Simulation summary

Calculations on ZrPt3Si4 (Pm) (under -3% of biaxial strain in the (001) plane (on the ordered crystal's own axes)) with PBEsol yield a density of states within about 0.4 eV of the Fermi level of 0.479 states/eV per atom.
Calculations on the neutral C vacancy (next to 4 Si) in hexagonal C$_3$PbSi$_2$ (P6$_3$mc, No. 186) (36-atom supercell, elemental reference states) with r²SCAN (remark: doubtful: it includes the strain energy of another functional's geometry) yield a defect formation energy of 4.00 eV.
With PBE, we obtain for orthorhombic Al$_2$GeSiY$_2$ (Amm2, No. 38) a density of states within about 0.2 eV of the Fermi level of 0.272 states/eV per atom.
With PW91, we obtain for pyrite-type nickel disulfide (Pa$\bar{3}$, No. 205) a density of states within about 0.4 eV of the Fermi level of 0.757 states/eV per atom.
With PBE, we obtain for the (0001) rhombohedral TiW$_4$ surface (R$\bar{3}$m, No. 166) (9.2 Å slab) a work function of 4.16 eV.
With SevenNet-0 (machine-learned potential), we obtain for monoclinic CdGe$_2$PbRh$_2$ (Cm, No. 8) (remark: doubtful: the cell and its end members may not have kept one structure) an energy of mixing from Rh2CdPb3 and Rh2CdGe3 in the Fmm2 structure of 63.40 meV/atom.
Measurements on the (111) surface of Ag (Fm-3m) find a work function of 4.6 eV (fcc, (111) face, 300 K, UPS secondary electron cutoff). With PBE+D3(BJ), we obtain for the (1 1 1) surface plane of cubic Ag (elemental silver) (Fm$\bar{3}$m, No. 225) (4.8 Å slab) a work function of 4.45 eV.
With GW (G0W0@PBE), we obtain for TiNiSi (F-43m) a theoretical band gap of 1.06 eV.
Calculations on rhombohedral bismuth with RPBE (remark: doubtful) yield a density of states within about 0.2 eV of the Fermi level of 0.074 states/eV per atom.
With PBE, we obtain for Bi substituting for Sn in SrSnN2 (P4/nmm) (1 in 8) a lattice constant a of 4.061 Å, a lattice constant c of 8.469 Å, a mean distance from the doped site to its 5 nearest neighbours of 2.282 Å and a change in volume per atom of 1.960 %.
Calculations on the (0001) hexagonal Cu$_3$Sn surface (P6$_3$/mmc, No. 194) (6.4 Å slab) with PBEsol yield a density of states within about 0.2 eV of the Fermi level of 0.393 states/eV per atom.
Calculations on the (100) surface of BaNbMnAs2 (I-4m2) (4.0 Å film) with PBE yield a net moment of 0.39 μB per atom.
Calculations on the (0 1 0) orthorhombic B$_2$NbW surface (Amm2, No. 38) (8.0 Å slab) with LDA yield a density of states within about 0.2 eV of the Fermi level of 0.632 states/eV per atom.
Calculations on Cs2O6BrCl (Cm) with PBEsol yield a lattice constant a of 6.616 Å, a lattice constant b of 6.385 Å, a lattice constant c of 9.236 Å, a density of 4.067 g/cm³, a mean distance to the nearest neighbour of 1.908 Å and a β of the conventional cell of 93.00 °.
Calculations on the (101) surface of stishovite (SiO2) (P42/mnm) (9.0 Å film) with PBEsol yield a mean distance to the nearest neighbour of 1.699 Å, a distance between the film's outermost nuclei of 8.482 Å and a shortest distance between two atoms of 1.644 Å.
Calculations on the (11$\bar{2}$0) trigonal CdS$_2$SeZn$_2$ surface (P3m1, No. 156) (7.9 Å slab) with r²SCAN yield an ionization potential of 6.13 eV.